First-principles data

formula, symmetry, system, lab value, theory, remark, result
Nb3Ru6AlAg2, "Immm, orthorhombic", -, -, HSE03, "doubtful: the average over energy may be far from the value at the Fermi level itself, and can even change the other way", electronic DOS in a window of about ±0.4 eV centered on the Fermi energy 0.714 states/eV per atom
La4AgAuSn4, Cm, -, -, PET-OMAD-S (machine-learned potential), -, average volume per atom 27.2 Å³/atom
YC, P-6m2, -, -, PBEsol, -, ΔE_f 0.39 eV per atom
Hf3FeCo2, "P-3m1, trigonal", -, -, MACE-MPA-0 (machine-learned potential), -, ΔE_f -0.37 eV per atom
CaCu4In2Sn, "R-3m, rhombohedral", -, -, SOGGA, -, average volume per atom 18.7 Å³/atom
Rb2Ga2As2O, "C2/m, monoclinic", -, -, PBEsol, -, minimum optical phonon frequency ω_min at the Γ point (imaginary modes negative) 63.21 cm-1; optical absorption threshold at 10 per micron 1.969 eV; reflectance at 589 nm 31.82 %; refractive index at 589 nm 3.432; imaginary part of the refractive index at 589 nm 0.703; refractive index at 193 nm 1.264
TiPt8, "I4/mmm, tetragonal", -, volume = 14.96 Å³/atom (diffraction), GFN1-xTB (tight binding), -, average volume per atom 16.8 Å³/atom
Ga3B5N6Sb2, "Pm, monoclinic", -, -, HSE06, "doubtful: the cells may differ in a second way, such as a distortion that only some of them made, so their differences needn't come from the stated change", computed band gap 0.27 eV
BaGe7P12, R-3, +2% biaxial strain in the (0001) plane, -, TASK, -, computed lowest direct bandgap 1.673 eV
UCu2P2, "P-3m1, trigonal", under biaxial strain of +1.5% in the (10-10) plane, -, PBEsol, -, spin polarization near the Fermi level 99.21 %; average in-plane stress (σ_xx + σ_yy)/2 (tensile > 0) 3.542 GPa
Mo8Co, "I4/mmm, tetragonal", -, -, r2SCAN, doubtful: two programs disagree under PBEsol, magnetic moment 0.31 μB/atom
ZrTi2N, Cmmm, -, -, r2SCAN, -, average volume per atom 15.2 Å³/atom
Cs2ReCl6 (cesium hexachlororhenate(IV)), "Fm-3m, cubic", -, -, SCAN, -, largest atomic spin magnetic moment 2.253 μ_B
CuNbO3, "P21/c, monoclinic", under biaxial strain of -2% in the (001) plane, "unstrained CuNbO3 (C2/m): smallest direct gap = 2.09 eV (powder, diffuse reflectance)", GW (G0W0@r2SCAN), -, computed lowest direct bandgap 1.341 eV; optical transition energy (median) 5.193 eV
L21 UNi2In, -, under biaxial strain of +2.4% in the (001) plane, -, HSE06, "doubtful: the cells may be in different spin or electronic states, so their differences needn't come from the stated change", electronic DOS in a window of about ±0.2 eV centered on the Fermi energy 0.929 states/eV per atom; average v_F 2.857 10⁵ m/s; E(ε) − E(0) -14.51 meV atom⁻¹; average in-plane stress (σ_xx + σ_yy)/2 (tensile > 0) 1.889 GPa
SrLa2SnO6, "R3, rhombohedral", "R3-type order, 71% pairs of dissimilar atoms", -, r2SCAN, doubtful: a label or description may not fit the structure that was computed, average volume per atom 15.8 Å³/atom
CaGd3Cd12, "P-6m2, hexagonal", -, -, HSE06, doubtful: it includes the strain energy of another functional's geometry, ΔE_f -0.27 eV per atom
SrTlO6I, "P312, trigonal", -1% [1-100] uniaxial strain, -, PBEsol, -, "E(ε) − E(0) 0.515 meV atom⁻¹; uniaxial stress (+ tensile, − compressive) -0.973 GPa"
NiGe2 (nickel digermanide), "Cmce, orthorhombic", "under biaxial strain of +2% in the (010) plane, other dimensions fixed", -, PBEsol, doubtful, E(ε) − E(0) 10.19 meV atom⁻¹
Ag2HgPbS2Te2, "C2, monoclinic", -, -, PET-MAD-S 1.6 (machine-learned potential), -, bulk elastic modulus 42 GPa
Cu2Al, "I4/mmm, tetragonal", -, -, r2SCAN, -, computed band gap 0.00 eV
SrSbO3, C2/m, -, -, Hartree-Fock, -, computed lowest direct bandgap 9.012 eV
MgPb3S3Se, "R3m, rhombohedral", under biaxial strain of +1.5% in the (0001) plane, -, revPBE0, -, computed band gap 1.58 eV
Au6Sn2Bi3Sb, "Amm2, orthorhombic", +0.8% [001] uniaxial strain, -, HSE06, -, average volume per atom 24.6 Å³/atom